Compound	Space group	Case	Theory	Remark	Result	measured
α-cristobalite germanium oxide(101) surface	-	4.1 Å thick film	HISS	-	computed band gap Eg 6.54 eV	bulk GeO2 (rutile, P42/mnm): band gap = 4.68 eV (10 K, optical absorption)
Rb2MgHF3	-	thin film exposing the (100) face, t_film ≈ 10 Å, surface ∥ parent {100}_tet, Cs replacing the outermost Rb	DFT (r2SCAN)	-	electron affinity (EA) 0.38 eV	-
Mo3Ir	Pm-3n	Sn_Ir, substitution level 1/8	DFT (LDA)	doubtful: it includes the strain energy of another functional's geometry	substitution energy 0.70 eV	-
Pd3Ni7	C2/m	-	DFT (r2SCAN)	-	average volume per atom 12.0 Å3/atom	-